Calculated properties

* Rb2TlInBr4 (P2/m): r2SCAN+rVV10+SOC (remark: doubtful) orientationally averaged effective hole mass (harmonic average) 2.172 m0
* AlCdSbTe (R3m, no. 160): r²SCAN frequency of the lowest Γ-point optical mode (negative values denote imaginary frequencies) 39.45 cm-1, direction-averaged optical dielectric constant 9.035, average lattice thermal conductivity at 300 K 8.939 W/m-K, κ_L (⊥ c, 300 K) 9.820 W/m-K, directionally averaged lattice thermal conductivity at 300 K without isotope scattering 9.138 W/m-K, orientationally averaged refractive index in the long-wavelength limit 3.006
* Heusler GaMnCo2 (Fm-3m, no. 225), uniaxially strained by +4.5% along [111], zero transverse strain: r²SCAN magnetization M 1.2 μB/atom [experimental value: unstrained GaMnCo2 (L21 full Heusler (Cu2MnAl type), Fm-3m): saturation moment per atom = 1.012 μB (magnetometry)]
* InCd2N (R-3m, no. 166): HSE calculated band gap 0.0 eV
* Ga5Si (P-62m, no. 189), keeping the Al5Si lattice: HSE average DOS within approximately ±0.2 eV of the Fermi level 0.319 states/eV per atom
* RbAlIn2I6 (R3): GGA-PBEsol V/N 43 Å³/atom
* Ga3CuPd2Mg3 (P-62m, no. 189): r²SCAN V/N 16 Å³/atom
* Li5Pd (P-62m): LDA formation energy from the elements -0.2 eV atom⁻¹